Task: estimate the r2SCAN meta-GGA result for BiHf2KSe6 (P4/mmm).
Answer: atomic volume 27.9 Å^3/atom

Q: What does r2SCAN+rVV10 give for FPTa (P3m1)?
A: The electronic DOS in a window of about ±0.2 eV centered on the Fermi energy is 0.593 states/eV per atom and the Fermi velocity averaged over the Fermi surface is 4.072 10⁵ m/s.

Q: What does HSE06@PBE give for a sheet of SnBiInTe4?
A: The calculated band gap is 0.60 eV.

Q: What does CHGNet 0.3.0 (machine-learned potential) give for Ge (Cmcm) (remark: without LO-TO splitting)?
A: The highest Γ-point phonon frequency is 195 1/cm.
Experiment gives Ge (Fd-3m) a highest zone-centre phonon of 301 cm⁻¹ (Raman spectroscopy).

Q: What does DFT (PBEsol) give for rutile MnO2 (biaxial ε∥ = -1.5%, (100) plane)?
A: The length of lattice vector c is 2.804 angstrom, the volumetric mass density is 5.317 g cm⁻³, the avg. NN distance rNN is 1.867 angstrom, the shortest center-to-vertex distance in the Mn coordination polyhedron is 1.867 angstrom, the distance from Mn to its farthest first-shell neighbor is 1.885 angstrom and the ε⊥ (normal to the (100) plane) is 2.099 %.
In experiments on unstrained MnO2 (pyrolusite (beta, rutile type), P42/mnm), the density is 5 g/cm³ (approximate value). In experiments on unstrained MnO2 (pyrolusite, P42/mnm), a = 4.38, c = 2.85 Å (powder, XRD).

Task: estimate the PBE0 result for Au2GeS4Zn (I-42m) (in the Au2ZnSnS4 lattice).
Answer: calculated lowest direct bandgap 1.043 eV

Task: estimate the DFT (PBEsol) result for O5STi (Pnma) (biaxial ε∥ = +1.6%, (001) plane) (remark: doubtful).
Answer: harmonic mean of the directional hole effective masses 1.696 m_0

Task: estimate the MACE-MPA-0 (machine-learned potential) result for CrMnSe2 (P-3m1) (under 5 GPa pressure) (remark: not the ground state).
Answer: atomic volume 18.0 Å^3/atom

Q: What does PET-OMat-S (machine-learned potential) give for CuP2Si (I-42d)?
A: The heat of formation is -0.14 eV atom⁻¹.

Task: estimate the DFT (PBE) result for HfO8TiZr2 (Immm) (remark: doubtful).
Answer: frequency of the lowest Γ-point optical mode (negative values denote imaginary frequencies) 45.28 1/cm

Q: What does r2SCAN meta-GGA give for SiO2 (I4/mmm) (-3% uniaxial strain along [100])?
A: The length of lattice vector c is 5.238 angstrom, the volumetric mass density is 1.936 g cm⁻³, the avg. NN distance rNN is 1.603 angstrom, the shortest center-to-vertex distance in the Si coordination polyhedron is 1.601 angstrom, the distance from Si to its farthest first-shell neighbor is 1.613 angstrom and the average transverse strain is 0.796 %.
When unstrained SiO2 (amorphous, quartz glass) is measured, the density is 2210 kg/m³ (293 K).

Task: estimate the MACE-MPA-0 (machine-learned potential) result for CoFeNi2 (P4mm) (+1% uniaxial strain along [001]).
Answer: strain energy 0.587 meV atom⁻¹ and uniaxial stress (tension positive) 1.698 GPa